DFT results

InB4P4Sb (space group Imm2) was studied in PBEsol, where its DOS within ~0.2 eV of EF equals 0.108 states/eV per atom. CoIr2Ge4 (space group C2/m) was studied in optPBE-vdW, where its net spin moment equals 0.06 μ_B/atom. Within HSE12s, LiNbO3-type TiNiO3 (remark: not the ground state) is found to have a net spin moment of 0.40 μ_B/atom. In experiments on TiNiO3 (R-3), the saturation moment per atom is 0.446 μB (in a saturating field, 1.5 K, pulsed-field magnetisation). Hf4Ru5Zn (space group P4/mmm) (at 10 GPa) was studied in r²SCAN, where its DOS within ~0.2 eV of EF equals 0.310 states/eV per atom. Cs4CdZnGe2 (space group C2/m) (+3% biaxial strain in the (001) plane) was studied in SCAN+rVV10, where its computed smallest valence-to-conduction band gap at the same k-point equals 0.510 eV. PdSn3P4 (space group I-42m) was studied in SevenNet-l3i5 (machine-learned potential), where its ΔEf equals -0.08 eV atom⁻¹. Within WC, Mg2BiI (space group P4/mmm) is found to have an elastic stiffness coefficient c44 of 19.85 GPa. Within optB86b-vdW+U, GdSnO (space group P4/nmm) is found to have a computed band gap of 0.00 eV.